[r2SCAN+rVV10] orthorhombic silicon diarsenide: theoretical band gap = 1.14 eV
[HSE] BiScTe3 [No. 160] (remark: without spin-orbit coupling): theoretical band gap = 1.31 eV
[PBE0] cubic perovskite SZO: theoretical band gap = 5.64 eV
[HSE] ThOSe [P4/nmm]: theoretical band gap = 1.61 eV [measured: band gap 1.65 eV (single crystal, single-crystal optical absorption)]